Calculated properties

Calculations on monoclinic copper germanium sulfide [Cc] with HSE06+D3 yield a mean atomic volume of 17.8 Å³/atom. Calculations on the LiAuO2(10-1) surface [C2/m] with r2SCAN+rVV10 yield a specific surface energy of 0.53 J m⁻². Calculations on the AcInGe(103) surface [Imma] with DFT-r2SCAN yield a specific surface energy of 0.72 J m⁻². With r2SCAN+rVV10, we obtain for Cs3(HF2)2I [Amm2] (no spin) a theoretical density of 4.29 g/cm^3 and an energy of cohesion of 3.50 eV atom⁻¹. Calculations on AlN: AlN with 2 O added and 3 N removed, in charge state +2, structure 3e6a74 with PBEsol yield a total energy change from the initial state of -0.29 eV. Calculations on caesium lithium tungstate (CsLiWO4) [C2221] with DFT-HSE06 yield a computed lowest direct bandgap of 6.16 eV. Calculations on Ge, doped with 10^20.44 cm⁻³ Ga and 10^20.7 cm⁻³ Sn, grown at 900 °C with r2SCAN (remark: in holes, at the solubility limit) yield a log10 of the doping limit in cm⁻³ of 20.95. Calculations on K3WP3 [Pnma] with r2SCAN+rVV10 yield a theoretical density of 3.21 g/cm^3 and an energy of cohesion of 3.50 eV atom⁻¹. Calculations on Si: silicon with 3 B added and 4 Si removed, in charge state −2, structure b1d139 with PBEsol yield a total energy change from the initial state of -2.39 eV. With DFT-r2SCAN, we obtain for interstitial oxygen in SrCu2O2 [I41/amd] a binding energy (BE) of one additional O atom of 0.63 eV, a lattice volume expansion due to a single oxygen interstitial of 20.0 Å³ and a change in total magnetic moment of the cell on adding one O atom of 2 μB. With DFT-r2SCAN, we obtain for Ra2Pd2PtTl [Cm] a magnetization M of 0.00 Bohr magnetons per atom. Calculations on CsBe2BS4 [Ima2] with r2SCAN+rVV10 yield a computed VBM–CBM gap of 3.55 eV. With DFT-r2SCAN, we obtain for the (221) surface of B2 CoGa [Pm-3m] an electron work function of 4.60 eV. Calculations on HfO2: polar orthorhombic HfO2 with 1 N, 1 Y and 1 H added, and 1 Hf and 1 O removed, in charge state −1, structure 57269b with PBEsol yield a total energy change from the initial state of -0.68 eV. When LuBO3 (phase not stated) is measured, the density is 6.9 g/cm³. Calculations on calcite lutetium borate with DFT-r2SCAN yield a theoretical density of 6.84 g/cm^3, an E_hull (compound itself excluded from the hull) of 8 meV per atom and an energy of cohesion of 7.09 eV atom⁻¹. With r2SCAN+U, we obtain for CoAl3O6 [R-3] a theoretical density of 4.60 g/cm^3 and an E_hull (compound itself excluded from the hull) of 24 meV per atom. Calculations on the ZrVGe(001) surface [I4/mmm] with PET-MAD (on structures that it relaxed, not DFT) yield a dissociative adsorption barrier of gas-phase H2 (MLIP, on MLIP-relaxed structures) of 0.47 eV and an activation energy for H2* dissociation (ML potential energies and geometries) of 0.63 eV. Calculations on dicesium zinc tetrachloride (Cs2ZnCl4) [P21/m] with r2SCAN+rVV10 yield a magnetization M of 0.00 Bohr magnetons per atom. In the lab, Pb2ScNbO6 (alloy, Pm-3m) shows a band gap of 3.2 eV (optical absorption edge). With DFT-HSE06, we obtain for Pb2ScNbO6 [R3] a computed lowest direct bandgap of 4.03 eV. With DFT-r2SCAN, we obtain for TbSeS [P21/c] a formation energy of -1.93 eV atom⁻¹. Calculations on the Hf2Br6Cl(001) surface [C2/m] (against: TiO2) with band alignment (HSE06, as a correction to r2SCAN+rVV10) yield a HSE06 electron barrier height Φ_e from rutile-phase TiO2 of 0.97 eV, a VBO relative to rutile TiO2 (HSE06, positive for a VBM below that of the rutile) of -3.24 eV and a min(CBO, VBO) with respect to rutile TiO2 (HSE06) of -3.24 eV. Calculations on SiC: 4H-SiC with 1 C, 1 N and 1 O added, and 2 Si removed, structure 4d6391 with PBEsol yield a total energy change from the initial state of -0.54 eV. With DFT-r2SCAN, we obtain for HfCu2Si2 [I4/mmm] a mean atomic volume of 14.0 Å³/atom. Calculations on CsBO2 [C2] with DFT-HSE06 yield a computed VBM–CBM gap of 5.24 eV. With DFT-r2SCAN, we obtain for the (001) surface of PdPtSi [Pnma] an electron work function of 4.68 eV. With r2SCAN+U, we obtain for NaBiNi2O6 [P312] a mean atomic volume of 13.3 Å³/atom. With DFT-HSE06, we obtain for BaLu2Se4 [Pnma] a computed lowest direct bandgap of 2.08 eV. Calculations on GaN: GaN with 1 C, 1 Mg and 1 H added, and 2 Ga removed, in charge state +1, structure 2b5931 with DFT-r2SCAN yield a total energy change from the initial state of -2.30 eV. Calculations on Ta2SiB2 [Pmmn] with r2SCAN+rVV10 yield a theoretical density of 12.00 g/cm^3, an E_hull (compound itself excluded from the hull) of 30 meV per atom, an energy of cohesion of 7.53 eV atom⁻¹ and a Fermi-level density of states of 0.18 per eV per atom. Calculations on Ca2ZrS4 [Cmmm] with DFT-r2SCAN yield a formation energy of -2.19 eV atom⁻¹. Calculations on (dimethylamino)(methyl)silane at 300 °C with B3LYP-D3(BJ) saddle energies with OrbMol vibrations in transition-state theory and a hole-coating simulation yield a common logarithm of the pressure–time product needed to coat the hole, in Pa·s of 4.11. With DFT-HSE06, we obtain for RbNa2Ag3Sb2 [R-3m] a computed lowest direct bandgap of 0.98 eV.